compound & symmetry & method & V/N [Å³/atom] & experiment \\
\hline
(C$_{5}$H$_{6}$N$_{5}$)$_{2}$Cl$_{2}$·H$_{2}$O & P2/c & HSE06+D3 & 10.1 & volume 10.00 Å³/atom (90 K, diffraction) \\